{"compound": "Sr2ScO3Cl", "space_group": "P4/nmm, tetragonal", "system": "neutral Cl monovacancy, 28-atom cell, from the pure elements", "method": "PET-OMat-S (machine-learned potential)", "formation enthalpy [eV]": 4.37}
{"compound": "4Hb-tantalum diselenide", "system": "Se-site P (site 1 of 2), 1 in 24", "method": "r2SCAN+D3(BJ)", "substitution energy E_sub [eV]": 0.82}
{"compound": "Pd4Ag3", "space_group": "I4/mmm, tetragonal", "method": "DFT (r2SCAN)", "electronic DOS in a window of about ±0.2 eV centered on the Fermi energy [states/eV per atom]": 0.726}
{"compound": "strontium tungstate (SrWO4)", "space_group": "C2/c, monoclinic", "system": "W-site Si, 1 in 4", "method": "DFT (r2SCAN)", "unit-cell parameter a [Å]": 7.609, "b lattice parameter [Å]": 11.98, "lattice parameter c [Å]": 5.379, "avg. dopant–NN distance (4 neighbors) [Å]": 1.630, "relative change in mean atomic volume [%]": -1.292}
{"compound": "Cd2Hg2ZnTe5", "space_group": "I-4m2", "system": "(100) surface, 9.1 Å film", "method": "r2SCAN+D3(BJ)-ATM", "valence band maximum below the vacuum level [eV]": 5.27}
{"compound": "double perovskite strontium copper tungstate", "system": "(100) surface plane, 5.4 Å film", "method": "DFT (PBEsol)", "electronic DOS in a window of about ±0.2 eV centered on the Fermi energy [states/eV per atom]": 0.370, "near-E_F spin polarization [%]": -91.69, "highest spin magnetic moment among all atomic sites [μ_B]": 0.454}
{"compound": "zirconium tetraiodide (ZrI4)", "space_group": "C2/c, monoclinic", "system": "neutral I monovacancy (site 3 of 4), 40-atom cell, Zr-rich", "method": "PET-OMat-S+D3(BJ) (machine-learned potential)", "formation enthalpy [eV]": 0.81}
{"compound": "Cs2IrClBr5", "space_group": "I4mm, tetragonal", "system": "(100) surface plane, 3.7 Å film", "method": "r2SCAN+D3(BJ)-ATM", "highest spin magnetic moment among all atomic sites [μ_B]": 0.596}
{"compound": "Cd3STe2", "space_group": "P3m1", "system": "(11-20) surface, 4.4 Å film", "method": "HISS", "electron affinity (EA) [eV]": 3.18}
{"compound": "A15 Mo3Ir", "system": "Ir-site Pt, 1 in 8", "method": "TM", "remark": "doubtful: it includes the strain energy of another functional's geometry", "substitution energy E_sub [eV]": -0.02}
{"compound": "WMo2AlN4", "space_group": "P3m1", "method": "MACE-MPA-0 (machine-learned potential)", "second-order elastic constant C44 [GPa]": 34.94, "ν (Hill average)": 0.386, "v_L (polycrystal) [km/s]": 5.895, "isotropic aggregate V_S [km/s]": 2.542, "Debye temperature Θ_D from the average sound velocity [K]": 378.7}
{"compound": "Sn3S3Se2Te", "space_group": "Cm, monoclinic", "system": "atomically thin sheet, 2 layers", "method": "r2SCAN+rVV10", "remark": "doubtful: the smearing may have much effect on the result", "theoretical minimum vertical band gap [eV]": 0.202}
{"compound": "GaAlN2", "space_group": "R3m, rhombohedral", "system": "N-site O (next to 1 Al and 3 Ga), 1 in 16", "method": "DFT (LDA)", "substitution energy E_sub [eV]": -0.57}
{"compound": "Hg3S2Se", "space_group": "Cmc21", "system": "(010) surface, 7.3 Å film", "method": "HISS+SOC", "theoretical minimum vertical band gap [eV]": 1.816}
{"compound": "Sr2Pd4GeBi3", "space_group": "P-4m2, tetragonal", "system": "neutral Pd-on-Bi antisite defect (4-fold site), 30-atom cell", "method": "SCAN", "electronic DOS in a window of about ±0.4 eV centered on the Fermi energy [states/eV per atom]": 0.501}
{"compound": "SiSn", "space_group": "P63mc, hexagonal", "system": "(11-20) surface plane, 6.3 Å film, hydrogen-capped", "method": "DFT (PBEsol)", "electron affinity (EA) [eV]": 3.11}
{"compound": "Zr5Cu2Al", "space_group": "I4/mmm, tetragonal", "method": "hybrid DFT (HSE06)", "remark": "doubtful: it includes the strain energy of another functional's geometry", "ΔE_f [eV per atom]": -0.18}
{"compound": "Ru4Zn2SnGe", "space_group": "P4/mmm, tetragonal", "system": "Sn-site Mg, 1 in 4", "method": "DFT (PBEsol)", "electronic DOS in a window of about ±0.4 eV centered on the Fermi energy [states/eV per atom]": 0.965}
{"compound": "Mg6Ga5Al", "space_group": "Immm, orthorhombic", "system": "(001) surface plane, 6.4 Å film", "method": "DFT (PBEsol)", "remark": "doubtful", "electronic DOS in a window of about ±0.2 eV centered on the Fermi energy [states/eV per atom]": 0.390}
{"compound": "Np2Ni2In", "space_group": "P4/mbm", "method": "hybrid DFT (HSE06)", "remark": "not the ground state", "electronic DOS in a window of about ±0.2 eV centered on the Fermi energy [states/eV per atom]": 0.607, "near-E_F spin polarization [%]": 30.17, "highest spin magnetic moment among all atomic sites [μ_B]": 3.556}
{"compound": "Rh3Co7", "space_group": "Amm2, orthorhombic", "system": "(110) surface plane, 3.9 Å film", "method": "DFT (r2SCAN)", "electron work function [eV]": 4.47}
{"compound": "CoAg", "space_group": "P3m1, trigonal", "method": "HSE12", "electronic DOS in a window of about ±0.2 eV centered on the Fermi energy [states/eV per atom]": 0.202, "near-E_F spin polarization [%]": -1.86, "highest spin magnetic moment among all atomic sites [μ_B]": 2.281}
{"compound": "Heusler TaCo2Al", "method": "SCAN+rVV10", "electronic DOS in a window of about ±0.4 eV centered on the Fermi energy [states/eV per atom]": 0.205, "highest spin magnetic moment among all atomic sites [μ_B]": 1.162, "experimental value": "ordered moment 0.75 μB (for Co)"}
{"compound": "NbVRu2", "space_group": "P4/mmm", "system": "neutral Ru-on-V antisite, 32-atom cell", "method": "DFT (r2SCAN)", "electronic DOS in a window of about ±0.4 eV centered on the Fermi energy [states/eV per atom]": 0.935}